Calculated properties

At the r2SCAN+rVV10 level, half-Heusler HfCoSb shows a ΔH_f of -0.7 eV atom⁻¹. According to DFT (r2SCAN), Al₅O₆(BO₃) in Cmc2₁ has a ΔH_f of -3.2 eV atom⁻¹. According to DFT-PBEsol, Th₅O₈Te₂ in I4/mmm has a ΔH_f of -3.4 eV atom⁻¹. According to DFT (r2SCAN), ZrRhSi in Pnma has a ΔH_f of -1.2 eV atom⁻¹. According to r2SCANh, ThRuC₂ in Amm2 has a ΔH_f of -0.3 eV atom⁻¹. At the DFT (r2SCAN) level, W₃TcGeAs₅ in Cm shows a ΔH_f of -0.1 eV atom⁻¹. According to DFT (r2SCAN), CsAu₃Sn₄ in P3̄m1 has a ΔH_f of -0.2 eV atom⁻¹. At the DFT (r2SCAN) level, PrCoSi2 in Cmcm shows a ΔH_f of -0.7 eV atom⁻¹. At the r2SCAN+rVV10 level, TiAuSn in F4̄3m shows a ΔH_f of -0.3 eV atom⁻¹. According to DFT (r2SCAN), Zr5Al4 in P63/mcm has a ΔH_f of -0.5 eV atom⁻¹. In the lab, it shows a formation enthalpy of -468 kJ/mol (Knudsen effusion). According to r2SCAN+rVV10, Sr₄Ca₂Se₃Cl₆ in C2/m has a ΔH_f of -2.6 eV atom⁻¹. At the DFT (r2SCAN) level, LaPtSb in F-43m shows a ΔH_f of -1.3 eV atom⁻¹. According to DFT (r2SCAN), Na₂CaMg in P4mm has a ΔH_f of 0.0 eV atom⁻¹. According to r2SCAN+rVV10, PbZr₃Si₄O₁₆ in C222 has a ΔH_f of -3.1 eV atom⁻¹. At the r2SCAN+rVV10 level, Rb₂ZrBr₆ in Fm3̄m shows a ΔH_f of -1.9 eV atom⁻¹. According to DFT (r2SCAN), Ca2LaSbO6 in P21/c has a ΔH_f of -2.9 eV atom⁻¹. According to r2SCAN+rVV10, HfNBr in Pmmn has a ΔH_f of -1.9 eV atom⁻¹. At the DFT (r2SCAN) level, LiBeAlO₃ in P6₃mc shows a ΔH_f of -2.9 eV atom⁻¹. According to r2SCAN+rVV10, MoS₃ (molybdenum(VI) sulfide) in P2₁/m has a ΔH_f of -0.5 eV atom⁻¹. Experimentally, MoS3 (phase not stated) has a formation enthalpy of -61.2 kcal/mol, or -0.663 eV/atom (298 K). According to r2SCAN+rVV10, ordered Cs₀.₂₅K₀.₇₅Se in C2 has a ΔH_f of -1.1 eV atom⁻¹. According to DFT (r2SCAN), vacancy-ordered double perovskite rubidium hexachlorotellurate(IV) has a ΔH_f of -1.5 eV atom⁻¹. When it is measured, the formation enthalpy is -1237 kJ/mol (single crystal, 298 K). According to DFT (r2SCAN), MgIrGa in Pnma has a ΔH_f of -0.5 eV atom⁻¹. According to r2SCAN+rVV10, PdTl in Pm3̄m has a ΔH_f of -0.2 eV atom⁻¹. According to DFT (r2SCAN), LaNiIn in P6̄2m has a ΔH_f of -0.5 eV atom⁻¹. At the r2SCAN+rVV10 level, K₂BeO₂ in P2₁/c shows a ΔH_f of -2.0 eV atom⁻¹. At the DFT (r2SCAN) level, NdRhSn3 in I4mm shows a ΔH_f of -0.6 eV atom⁻¹. At the r2SCAN+D4 level, BiZnO₂Cl in Pmmn shows a ΔH_f of -1.3 eV atom⁻¹. At the r2SCAN+rVV10 level, GeW₆Mo₁₂Se₃₆ in P3̄m1 shows a ΔH_f of -0.6 eV atom⁻¹. According to DFT (r2SCAN), RbLuO2 in R-3m has a ΔH_f of -2.9 eV atom⁻¹. At the r2SCAN+rVV10 level, NaLaPo2 in Fd-3m shows a ΔH_f of -1.4 eV atom⁻¹. According to r2SCAN+rVV10, pyrite-type NiS2 in Pa-3 (no spin) has a ΔH_f of -0.3 eV atom⁻¹. When NiS2 (Pa-3) is measured, the formation enthalpy is -140 kJ/mol (298 K). At the DFT (r2SCAN) level, LaPtGe in I4₁md shows a ΔH_f of -1.2 eV atom⁻¹.